{"compound": "strontium dichloride", "space_group": "Pnnm, #58", "method": "r²SCAN", "calculated widest gap near the Fermi level [eV]": 6.056, "calculated gap between filled and empty levels [eV]": 6.056, "experiment": "SrCl2 (Fm-3m): band gap 7.5 eV (Cl K and L2)"}
{"compound": "aluminium oxide", "space_group": "R-3, #148", "method": "GGA-PBE", "calculated widest gap near the Fermi level [eV]": 5.936, "calculated gap between filled and empty levels [eV]": 5.936, "experiment": "Al2O3 (phase not stated): band gap 8.8 eV (direct)"}
{"compound": "Sr2Ca2Sb2O", "space_group": "Imm2, #44", "system": "neutral strontium-on-calcium antisite defect (Sr_Ca) (14-fold site), periodic cell with 35 atoms", "method": "r²SCAN", "calculated widest gap near the Fermi level [eV]": 1.197, "calculated gap between filled and empty levels [eV]": 1.197}
{"compound": "MgZnRh4O8", "space_group": "F-43m", "system": "neutral Rh vacancy, 28-atom cell", "method": "GGA-PBE", "calculated widest gap near the Fermi level [eV]": 0.329, "calculated gap between filled and empty levels [eV]": 0.000}